Calculated properties

We ran DFT-LDA on Cr3N2 in R-3c, #167 and found that its calculated band gap is 0.00 eV.

When Lu substituting for Sc in Sc3RuGa3Ge2 in P31m (1 in 9) is calculated with optB88-vdW, the density of states N(E) averaged over approximately E_F ± 0.4 eV is 0.338 states/eV per atom.

When a (100)-oriented ordered In0.25Ga0.25Al0.5P surface in I-42m, #121 (8.4 Å thick) is calculated with HSE12, the valence band maximum below the vacuum level is 5.93 eV.

We ran MACE-MPA-0 (machine-learned potential) on ordered K2.5Li0.5As in R-3m, #166 and found that its atomic volume is 33.2 Å³ per atom.

When Sc2O in I41/amd, #141 is calculated with MACE-MPA-0 (machine-learned potential), the E_form is -2.06 eV atom⁻¹.

When LaY5Sb3As3 in Cm is calculated with MS-PBEl (remark: doubtful: it includes the strain energy of another functional's geometry), the mixing enthalpy with respect to C2/m LaY5Sb6 and C2/m LaY5As6 is 27.86 meV atom⁻¹.

We ran r2SCAN meta-GGA on a (11-20)-oriented HfTaNb2C4 surface in R3m, #160 (4.8 Å thick) and found that its vacuum work function is 3.84 eV.

When the (010) surface of V3W2Mo3 in Immm (8.7 Å film) is calculated with PET-OMAD-S (machine-learned potential), the specific surface energy is 3.03 J/m2.

We ran DFT (PBEsol) on Y8CSe3S4 in R-3m, #166 and found that its density of states N(E) averaged over approximately E_F ± 0.4 eV is 0.339 states/eV per atom.

When a neutral tellurium monovacancy (next to 1 Mo and 2 Ti) in ordered TiW0.5Mo0.5Te4 in Pmm2, #25 (24-atom simulation cell) is calculated with r²SCAN+rVV10, the average outward movement of the atoms coordinating the defect site is 0.283 Å and the largest host-atom relaxation distance is 0.637 Å.

We ran r2SCAN meta-GGA on the (11-20) surface of Al2BP2As in P3m1 (3.7 Å film) and found that its specific surface energy is 0.68 J/m2.

When a neutral Hf vacancy (site 3 of 3) in Hf5Cu3 in P4/mmm (32-atom cell, Hf-rich) is calculated with N12 (remark: doubtful: it includes the strain energy of another functional's geometry), the E_form is 3.61 eV.

We ran r²SCAN+rVV10 on a (100)-oriented YbRu2Si2 surface in I4/mmm, #139 (8.3 Å thick) (remark: doubtful: it includes the strain energy of another functional's geometry) and found that its specific surface energy is 2.41 J/m2.

When Co substituting for Cu in CuInSiTe4 in I-4 (1 in 5) is calculated with r2SCAN meta-GGA, the length of lattice vector a is 6.248 Å, the length of lattice vector c is 11.36 Å, the mean distance between the dopant and its 4 nearest neighbours is 2.550 Å and the change in average atomic volume is 0.108 %.

We ran r²SCAN+SOC on a (100)-oriented NbWMo surface in C2/m, #12 (7.8 Å thick) and found that its calculated band gap is 0.00 eV.

We ran HSE06 hybrid DFT on neutral antisite nickel on the zirconium sublattice (11-fold site) in Zr2TiPd2Ni2As4 in P1, #1 (33-atom simulation cell) and found that its calculated occupied-unoccupied gap is 0.000 eV.

We ran r2SCAN meta-GGA on a (100)-oriented CaAg2SiSe4 surface in I222, #23 (3.5 Å thick) and found that its valence band maximum below the vacuum level is 5.95 eV.

We ran DFT-LDA on a (100)-oriented CaRuSn surface in P4/nmm, #129 (9.0 Å thick) and found that its density of states N(E) averaged over approximately E_F ± 0.2 eV is 0.673 states/eV per atom.

When Se substituting for P (site 2 of 2) in Sc8P3S4 in C2/m (1 in 6) is calculated with HSE06 hybrid DFT (remark: doubtful: it includes the strain energy of another functional's geometry), the energy of substitution is 0.01 eV.

When neutral hydrogen at an interstitial site in ZrRh8Sb2 in Immm, #71 (33-atom simulation cell) is calculated with HSE06 hybrid DFT, the density of states N(E) averaged over approximately E_F ± 0.4 eV is 0.512 states/eV per atom.

When the (10-10) surface of AuInBi in P63mc (7.8 Å film) is calculated with HSE12s, the density of states N(E) averaged over approximately E_F ± 0.2 eV is 0.376 states/eV per atom.

When a neutral O interstitial in Cs2Li4AsSb in Pmm2 (32-atom cell) is calculated with HISS (remark: doubtful: the step to a band edge, which was taken from another method's bands, may not hold here), the calculated widest DOS gap near the Fermi level E_F is 1.604 eV and the calculated occupied-unoccupied gap is 1.604 eV.

When a (110)-oriented Sr4Mg5La surface in P4/mmm, #123 (5.7 Å thick) is calculated with DFT (PBEsol), the vacuum work function is 2.85 eV.

We ran rSCAN on a sheet of PbSnTe2 in Amm2 (2 layers) and found that its effective mass of electrons is 0.12 m₀.

When a (110)-oriented Co3Ga2Al surface in P4/mmm, #123 (6.0 Å thick) is calculated with r²SCAN+rVV10, the density of states N(E) averaged over approximately E_F ± 0.2 eV is 0.781 states/eV per atom.

Measurements on Al2SiO5 (Pnma) find a band gap of 9.1 eV (single crystal, XPS valence edge plus core-level electron energy loss onset). We ran WC on sillimanite (Al2SiO5) in Pnma, #62 and found that its calculated widest DOS gap near the Fermi level E_F is 5.095 eV and its calculated occupied-unoccupied gap is 5.095 eV.

When Ti8Cd3Cu in C2/m, #12 is calculated with PET-MAD-S 1.6 (machine-learned potential), the K_0 is 101 GPa.

When I substituting for Te (site 5 of 5) in Be3Zn3SeTe5 in P3m1 (1 in 15) is calculated with DD-r²SCANH (remark: doubtful), the net magnetic moment of the simulation cell (spin only) is 0.500 μB and the max. atomic spin moment m_s is 0.032 μB.

When ordered PbSe0.8Te0.2 in I4/mmm, #139 is calculated with DFT (PBEsol), the K_0 is 51 GPa.

We ran r2SCAN meta-GGA on a film, in (110) orientation, of TiTaWAl (≈12 Å thick, Al → Ga substitution at the outermost Al sites) and found that its density of states N(E) averaged over approximately E_F ± 0.2 eV is 0.677 states/eV per atom.

We ran r2SCAN meta-GGA on Zr3Mn3Ir3SiGe2 in Imm2, #44 and found that its atomic volume is 14.7 Å³ per atom.

We ran r²SCAN+SOC on a (10-11)-oriented Au2Sn3 surface in R-3c, #167 (8.8 Å thick) and found that its density of states N(E) averaged over approximately E_F ± 0.2 eV is 0.389 states/eV per atom.